Computed values

Zr4CoAg (space group P4/mmm) by PET-OMat-S (machine-learned potential) => ΔHf -0.16 eV per atom
CdMn2Br6, neutral Mn vacancy in a sheet, 36 atoms per supercell by PBEsol => work function φ 5.90 eV
YGaI (space group P-3m1), 2D sheet, 2L by HSE06+D3(BJ) => calculated bandgap 0.00 eV
rock-salt scandium monosulfide, As at the Sc position, 1/16 substitution by LDA => density of states within about 0.4 eV of the Fermi energy 0.650 states/eV per atom
ScAgSnS3 (space group Cmcm) by GAM => effective mass of electrons 0.48 m₀
Rb5CuBi2 (space group R-3m) by PBEsol => elastic stiffness c44 1.94 GPa, highest Gamma-point phonon wavenumber of the calculated cell 213.2 cm^-1, Poisson's ratio (Hill) 0.346, longitudinal wave velocity of the polycrystalline aggregate 2.073 km s⁻¹, transverse sound velocity vt of the polycrystalline aggregate 1.006 km s⁻¹, Debye temperature from elastic wave velocities 97.86 K
Ba2In7Al (space group P-4m2) by PBEsol => density of states within about 0.4 eV of the Fermi energy 0.307 states/eV per atom
CuAl4 (space group I4/mmm), (110) surface, 4.0 Å film by r2SCAN => surface formation energy 1.26 J m-2
LaTeO4F (space group C2/m), (010) surface, 7.6 Å film by HISS => electron affinity (EA) 3.19 eV
Zr2Pt12CuAg (space group I4/mmm) by PBEsol => density of states within about 0.4 eV of the Fermi energy 0.790 states/eV per atom, enthalpy of mixing ΔH_mix from the P4/mmm end members ZrPt6Cu and ZrPt6Ag 4.154 meV atom⁻¹
BaAuIn2Ge (space group I4mm), (100) facet, t_film = 9.3 Å by r2SCAN => density of states within about 0.2 eV of the Fermi energy 0.625 states/eV per atom
PdF4 (space group Cmce) by r²SCAN+D3(BJ) => average volume per atom 11.9 Å³/atom [observed: PdF4 (Fdd2): volume = 12.57 Å³/atom (diffraction)]
LaAuSi (space group P-6m2), (11-20) facet, t_film = 10.8 Å by r²SCAN+D3(BJ) => density of states within about 0.2 eV of the Fermi energy 0.592 states/eV per atom
SrPdTe (space group P-6m2), (11-20) surface, 6.9 Å film by HSE06 => electron affinity (EA) 3.15 eV
TiCoSi (space group P-62m), Ni at the Co position, 1/9 substitution by LDA => density of states within about 0.4 eV of the Fermi energy 0.746 states/eV per atom
Zr3Ti3CoS2 (space group P-62m) by PBEsol => Debye temperature from elastic wave velocities 482.0 K